{"compound": "SnSTe", "space_group": "P3m1, #156", "method": "rVV10", "remark": "without LO-TO splitting", "highest phonon wavenumber at q = 0 (without LO–TO splitting) [cm⁻¹]": 265}
{"compound": "tantalum(II) oxide (TaO)", "space_group": "R-3m, #166", "system": "at 4 gigapascals", "method": "PBEsol", "remark": "without LO-TO splitting", "highest phonon wavenumber at q = 0 (without LO–TO splitting) [cm⁻¹]": 344}
{"compound": "ScPt2Si2", "space_group": "C2/m, #12", "method": "MACE-MPA-0 (machine-learned potential)", "remark": "without LO-TO splitting", "highest phonon wavenumber at q = 0 (without LO–TO splitting) [cm⁻¹]": 428}
{"compound": "Cd2Mg2STe3", "space_group": "Pmm2, #25", "method": "r2SCAN", "remark": "without LO-TO splitting", "highest phonon wavenumber at q = 0 (without LO–TO splitting) [cm⁻¹]": 300}
{"compound": "MoNi3", "space_group": "Pm-3n", "method": "PET-OMAD-S (machine-learned potential)", "remark": "without LO-TO splitting", "highest phonon wavenumber at q = 0 (without LO–TO splitting) [cm⁻¹]": 402}
{"compound": "In6N5As", "space_group": "P31m, #157", "method": "PBEsol", "remark": "without LO-TO splitting", "highest phonon wavenumber at q = 0 (without LO–TO splitting) [cm⁻¹]": 554}
{"compound": "nickel monogermanide (NiGe)", "space_group": "P4/nmm, #129", "system": "(110) in-plane biaxial strain of -1.5%", "method": "r2SCAN", "remark": "without LO-TO splitting", "highest phonon wavenumber at q = 0 (without LO–TO splitting) [cm⁻¹]": 312}
{"compound": "SnZnSe2", "space_group": "P63mc", "method": "rVV10", "remark": "without LO-TO splitting", "highest phonon wavenumber at q = 0 (without LO–TO splitting) [cm⁻¹]": 226}
{"compound": "W3As4", "space_group": "I4/mmm, #139", "method": "r2SCAN", "remark": "without LO-TO splitting", "highest phonon wavenumber at q = 0 (without LO–TO splitting) [cm⁻¹]": 238}
{"compound": "PbGe8Si3", "space_group": "P3m1, #156", "method": "HSE06", "remark": "without LO-TO splitting", "highest phonon wavenumber at q = 0 (without LO–TO splitting) [cm⁻¹]": 398}
{"compound": "carbon disulphide (CS2)", "space_group": "Cmce, #64", "system": "at 6 gigapascals", "method": "HSE06+D3", "remark": "without LO-TO splitting", "highest phonon wavenumber at q = 0 (without LO–TO splitting) [cm⁻¹]": 1604, "expt.": "CS2 (Cmce) at ambient pressure: highest zone-centre phonon 1530 cm⁻¹ (ATR infrared)"}
{"compound": "scheelite-type hafnium orthosilicate", "space_group": "I41/a, #88", "system": "(110) in-plane biaxial strain of +1.2%", "method": "r2SCAN", "remark": "without LO-TO splitting", "highest phonon wavenumber at q = 0 (without LO–TO splitting) [cm⁻¹]": 894, "expt.": "unstrained HfSiO4 (I41/amd): highest zone-centre phonon 1022 cm⁻¹ (powder, Raman spectroscopy)"}
{"compound": "Pt2Mo-type MoNi2", "system": "(001) in-plane biaxial strain of -3%", "method": "HSE06", "remark": "without LO-TO splitting", "highest phonon wavenumber at q = 0 (without LO–TO splitting) [cm⁻¹]": 290}
{"compound": "L12 FePd3", "space_group": "Pm-3m", "system": "at 7.5 GPa", "method": "r2SCAN", "remark": "without LO-TO splitting", "highest phonon wavenumber at q = 0 (without LO–TO splitting) [cm⁻¹]": 238}
{"compound": "InGaPAs", "space_group": "Pmm2, #25", "method": "PBEsol", "remark": "without LO-TO splitting", "highest phonon wavenumber at q = 0 (without LO–TO splitting) [cm⁻¹]": 335}
{"compound": "rhombohedral perovskite potassium niobium oxide", "system": "uniaxial strain ∥ [1-100]: +0.5%", "method": "r2SCAN", "remark": "doubtful: the cells may differ in a second way, such as a distortion that only some of them made, so their differences needn't come from the stated change; without LO-TO splitting", "highest phonon wavenumber at q = 0 (without LO–TO splitting) [cm⁻¹]": 593, "expt.": "unstrained KNbO3 (R3m): highest zone-centre phonon 600 cm⁻¹ (A1(TO) frequency)"}
{"compound": "LaIrGe", "space_group": "P4/nmm, #129", "method": "PBEsol", "remark": "without LO-TO splitting", "highest phonon wavenumber at q = 0 (without LO–TO splitting) [cm⁻¹]": 219}
{"compound": "CdAsP", "space_group": "C2", "method": "PET-MAD-S 1.6 (machine-learned potential)", "remark": "without LO-TO splitting", "highest phonon wavenumber at q = 0 (without LO–TO splitting) [cm⁻¹]": 415}
{"compound": "NaLiS", "space_group": "F-43m", "method": "PET-OMAD-S (machine-learned potential)", "remark": "without LO-TO splitting", "highest phonon wavenumber at q = 0 (without LO–TO splitting) [cm⁻¹]": 263}
{"compound": "tellurium (Te)", "space_group": "P3121, #152", "system": "uniaxial strain ∥ [0001]: +0.5%", "method": "PBEsol+D3", "remark": "doubtful: it relaxed to a cell whose proportions differ from the given one's by over 8%; without LO-TO splitting", "highest phonon wavenumber at q = 0 (without LO–TO splitting) [cm⁻¹]": 127, "expt.": "unstrained Te (P3121): highest zone-centre phonon 141.2 cm⁻¹ (powder, Raman)"}
{"compound": "W3Mo2C5", "space_group": "P-6m2", "method": "HSE06", "remark": "without LO-TO splitting", "highest phonon wavenumber at q = 0 (without LO–TO splitting) [cm⁻¹]": 767}
{"compound": "CsSnGaF6", "space_group": "P1, #1", "system": "uniaxial strain ∥ [001]: -2.4%", "method": "PBEsol", "remark": "without LO-TO splitting", "highest phonon wavenumber at q = 0 (without LO–TO splitting) [cm⁻¹]": 529}
{"compound": "FeSi-type manganese silicide", "system": "+2.25% (001) biaxial strain, out-of-plane dimension fixed", "method": "PET-OMat-S (machine-learned potential)", "remark": "without LO-TO splitting", "highest phonon wavenumber at q = 0 (without LO–TO splitting) [cm⁻¹]": 431, "expt.": "unstrained MnSi (P213): highest zone-centre phonon 447 cm⁻¹ (single crystal, 288 K, Raman scattering)"}
{"compound": "SnCl3", "space_group": "C2/m, #12", "method": "LDA", "remark": "without LO-TO splitting", "highest phonon wavenumber at q = 0 (without LO–TO splitting) [cm⁻¹]": 369}